First-principles data

Compound	Space group	Theory	V/N [A^3/atom]	observed
Hf2TaN4	Fd-3m	DFT (r2SCAN)	12.7	-
CaI4	P-1	r²SCAN+rVV10	39.6	-
MgAg5Sn	C2/c	DFT (r2SCAN)	18.8	-
Zn4MnSe4S	Imm2	DFT (r2SCAN)	22.5	-
tetragonal KGdSe4	P4/nbm	r²SCAN+rVV10	26.8	-
trigonal CsScPuBr6	P312	r²SCAN+U	42.0	-
orthorhombic Ta2NbIr	Ama2	DFT (r2SCAN)	17.0	-
orthorhombic Sc2CoNiIn4	Amm2	DFT (r2SCAN)	19.0	-
Cr2P4O13	P21/c	r²SCAN+U	11.9	volume 11.81 Å³/atom (diffraction)
monoclinic Sr2Ir2Al3	C2/m	DFT (r2SCAN)	21.8	-
triclinic C12H16BN6NaS3	P-1	r²SCAN+rVV10	10.6	-
hexagonal CdO	P63mc	DFT (r2SCAN)	16.3	CdO (Fm-3m): volume 12.95 Å³/atom (diffraction)
monoclinic Cs2NpSnS4	P2/m	r²SCAN+rVV10	29.9	-
monoclinic Na3YTi2Te6	C2/m	r²SCAN+rVV10	28.3	-
rhombohedral Tl4La3YS8	R-3m	r²SCAN+rVV10	28.1	-
tetragonal FePt	I41/amd	DFT (r2SCAN)	14.0	FePt (P4/mmm): volume 13.80 Å³/atom (diffraction)
ScPd	Cmcm	DFT (r2SCAN)	18.6	ScPd (Pm-3m): volume 17.69 Å³/atom (diffraction)
orthorhombic TcBr4	Pbca	r²SCAN+rVV10	28.7	volume 28.38 Å³/atom (157 K, diffraction)
La4Ge2As	I-42d	DFT (r2SCAN)	29.1	-
tetragonal FeRu2Rh9	P4/mmm	DFT (r2SCAN)	13.6	-
tetragonal SrNiRhAs2	P4/nmm	DFT (r2SCAN)	17.7	-
triclinic Cu7V6O19	P-1	r²SCAN+U	10.7	-
tetragonal ordered Sn0.8Ge0.2Se	I4	r²SCAN+rVV10	26.2	-
tetragonal Zr2Ir2In	P4/mbm	DFT (r2SCAN)	19.0	-